Simulation summary

* TaTi$_{2}$C$_{2}$Si [P-3m1], neutral B at an interstitial site, cell size N$_{atoms}$ = 48: MS0 density of states within about 0.4 eV of the Fermi level 0.292 states/eV per atom
* Y$_{3}$Ga$_{2}$SnGe [Cm]: AM05 density of states within about 0.4 eV of the Fermi level 0.582 states/eV per atom
* FeSn$_{2}$ [Fmmm]: r2SCAN meta-GGA density of states within about 0.4 eV of the Fermi level 0.401 states/eV per atom, largest spin moment on one atom 2.515 μB; vs measured: FeSn2 (I4/mcm): ordered moment 1.7 μB (for Fe, at 5 K)
* Pt$_{3}$Cu$_{2}$Al$_{3}$ [P4mm]: r2SCAN meta-GGA density of states within about 0.4 eV of the Fermi level 0.341 states/eV per atom
* V$_{2}$Ru$_{3}$Ir$_{3}$ [Pm], neutral Ru antisite on the vanadium site (site 1 of 2), cell size N$_{atoms}$ = 32: HSE06 hybrid DFT density of states within about 0.4 eV of the Fermi level 0.561 states/eV per atom
* YScFe$_{2}$CGe$_{2}$ [Cm], neutral Fe antisite on the C site, cell size N$_{atoms}$ = 28: HSE06 hybrid DFT density of states within about 0.4 eV of the Fermi level 0.363 states/eV per atom
* hexagonal GdH$_{3}$ [P-3c1], neutral Li at an interstitial site, cell size N$_{atoms}$ = 24: r2SCAN meta-GGA density of states within about 0.4 eV of the Fermi level 0.091 states/eV per atom, net spin moment of the cell 42.31 μB, largest spin moment on one atom 6.786 μB
* WNb2CN2 [P-6m2]: r2SCAN meta-GGA density of states within about 0.4 eV of the Fermi level 0.227 states/eV per atom
* SnGe$_{2}$ [I-4m2], Al on the Ge site (next to 4 Sn), site fraction 1/20: DFT (PBEsol) density of states within about 0.4 eV of the Fermi level 0.159 states/eV per atom
* Ta$_{3}$MoS$_{6}$Se$_{2}$ [Imm2]: HSE06+D3(BJ) density of states within about 0.4 eV of the Fermi level 0.407 states/eV per atom
* Ta$_{2}$NbMoSe$_{8}$ [P-6m2], Sb on the Nb site, site fraction 1/4: DFT-LDA (remark: doubtful: the cells may differ in a second way, such as a distortion that only some of them made, so their differences needn't come from the stated change) density of states within about 0.4 eV of the Fermi level 0.496 states/eV per atom
* RhPt$_{4}$Cu$_{7}$ [P-3m1], Al on the Pt site (site 2 of 2), with 6.25% aluminum: HSE06 hybrid DFT density of states within about 0.4 eV of the Fermi level 0.380 states/eV per atom
* FeCo2 [P4/mmm], neutral Co-on-Fe antisite, 24-atom cell: r2SCAN meta-GGA density of states within about 0.4 eV of the Fermi level 0.701 states/eV per atom, spin polarisation near the Fermi level -61.80 %, net spin moment of the cell 52.21 μB, largest spin moment on one atom 3.026 μB
* Pd$_{3}$PtSi$_{8}$ [C2/m]: AM05 (remark: doubtful: the k-mesh, or the interpolation on it, may be too coarse) density of states within about 0.4 eV of the Fermi level 0.332 states/eV per atom
* Hf6Ir5Rh [P-1], neutral Ir-on-Hf antisite (site 1 of 3), 24-atom cell: r2SCAN+rVV10 density of states within about 0.4 eV of the Fermi level 0.480 states/eV per atom
* LaPd2Rh2Hg [Imm2]: HSEsol density of states within about 0.4 eV of the Fermi level 0.481 states/eV per atom
* Sr2AuAl7 [P4mm]: AM05 density of states within about 0.4 eV of the Fermi level 0.310 states/eV per atom
* Hf2Ta2C3N [Pmmm], neutral N-on-C antisite (next to 2 Hf and 4 Ta), 32-atom cell: HSE06 hybrid DFT density of states within about 0.4 eV of the Fermi level 0.208 states/eV per atom
* Ti$_{4}$Ta$_{4}$C$_{7}$N [I-42m], middle pair: DFT (PBEsol) density of states within about 0.4 eV of the Fermi level 0.304 states/eV per atom
* LaCu$_{2}$SnSb [Cmme], Pd on the Cu site (5-fold site), site fraction 1/12: DFT (PBEsol) density of states within about 0.4 eV of the Fermi level 0.247 states/eV per atom
* Ca5Zn2Al [Fmmm], Sn substituting for Zn, 1 in 8: DFT-LDA density of states within about 0.4 eV of the Fermi level 0.873 states/eV per atom
* WMo$_{4}$Si$_{3}$ [I4/mcm]: MVS density of states within about 0.4 eV of the Fermi level 0.626 states/eV per atom
* BaAu2SnSb [I-4m2], neutral Sn vacancy, 25-atom cell: r2SCAN+SOC density of states within about 0.4 eV of the Fermi level 0.372 states/eV per atom
* AuCuSi [F-43m], Pt substituting for Cu, 1 in 8: GAM density of states within about 0.4 eV of the Fermi level 0.382 states/eV per atom
* SrCuSb [P6$_{3}$/mmc], Lu on the Sr site, with 12.5% lutetium: BEEF-vdW density of states within about 0.4 eV of the Fermi level 0.354 states/eV per atom
* WIr$_{7}$ [Fm-3m], neutral Ir-site vacancy (next to 10 Ir and 2 W), cell size N$_{atoms}$ = 32: r2SCAN meta-GGA density of states within about 0.4 eV of the Fermi level 0.738 states/eV per atom
* BaIr [P6$_{3}$/mmc], neutral C at an interstitial site, cell size N$_{atoms}$ = 32: r2SCAN meta-GGA (remark: doubtful) density of states within about 0.4 eV of the Fermi level 0.533 states/eV per atom
* NbPt2 [Immm], Sb substituting for Nb, 1 in 9: HSE06 hybrid DFT density of states within about 0.4 eV of the Fermi level 0.440 states/eV per atom
* Y$_{2}$Au$_{3}$Zn$_{4}$Al [C222], Cd on the Au site (8-fold site), site fraction 1/9: r2SCAN meta-GGA density of states within about 0.4 eV of the Fermi level 0.438 states/eV per atom
* D024 TiPt3 [P63/mmc], Li substituting for Pt (site 2 of 2), 1 in 24: DFT (PBEsol) density of states within about 0.4 eV of the Fermi level 0.545 states/eV per atom
* Cu$_{3}$AsSe$_{4}$ [P-43m]: r2SCAN+SOC density of states within about 0.4 eV of the Fermi level 0.417 states/eV per atom
* WNi$_{7}$ [P-6m2], Co on the Ni site (site 3 of 3), site fraction 1/21: WC density of states within about 0.4 eV of the Fermi level 1.361 states/eV per atom